Simulation summary

compound & space group & system & theory & result & expt. \\
\hline
CaYAl8 & Cmmm & +1.2% uniaxial strain along [010] & PBE & lattice constant a 5.965 Å; lattice constant b 11.58 Å; lattice constant c 5.940 Å; density 2.792 g/cm³; mean distance to the nearest neighbour 2.723 Å; shortest distance from Y to its first shell of neighbours 3.227 Å & - \\
Ba2MnO3 & C2/c & - & PBE+U & lattice constant a 5.992 Å; lattice constant b 11.64 Å; lattice constant c 12.73 Å; β of the conventional cell 93.60 ° & - \\
Mo3ReS5Se3 & P3m1 & -1.2% uniaxial strain along [11-20] & r2SCAN+D3(BJ) & mean transverse strain 0.262 % & - \\
Sr2TiRuO6 & P4/mcc & - & MACE-MPA-0 (machine-learned potential) & highest zone-centre vibration of the computed cell 741.8 cm⁻¹; energy relative to the I4/m order 9.981 meV/atom & - \\
RhPt2Ni & P3m1 & - & PET-OMat-S (machine-learned potential) & volume 14.3 Å³/atom & - \\
VBrCl & Cm & - & r2SCAN+D3(BJ) & largest spin moment on one atom 2.422 μB & - \\
AlPN2 & P3m1 & - & PBE+D3(BJ) & density 2.791 g/cm³; mean distance to the nearest neighbour 1.807 Å; lattice constant a 3.082 Å; lattice constant c 18.66 Å; mean distance from the P site to its 3 nearest neighbours 1.831 Å & - \\
β′-ZnAg & - & - & PBE & volume 15.9 Å³/atom & volume = 15.72 Å³/atom (diffraction) \\